Crystal & Symmetry & System & Theory & Volume [Å³/atom] & lab value \\
\hline
stannite CZTSe & - & under uniaxial strain of -1.6% in the [110] direction & HISS & 22.9 & unstrained Cu2ZnSnSe4 (I-42m): volume 22.93 Å³/atom (diffraction) \\
CoN & F-43m & - & rSCAN & 9.4 & - \\
Ni1 P4 Rh3 Ru4 & P-43m & - & BEEF-vdW & 14.1 & - \\
CoPt3Si8 & Pm-3m & - & PET-OMat-S (machine-learned potential) & 15.4 & - \\
InAlP2 & P-4m2 & +1% biaxial strain in the (110) plane & SevenNet-l3i5 (machine-learned potential) & 23.8 & - \\
C1 Ge1 Si2 & C2/m & - & HSE06 & 15.3 & - \\
Mn1 Nb10 Re1 & I4/mmm & - & PBEsol & 16.6 & - \\
In3 Mg1 Sr2 & Cm & - & r2SCAN & 30.1 & - \\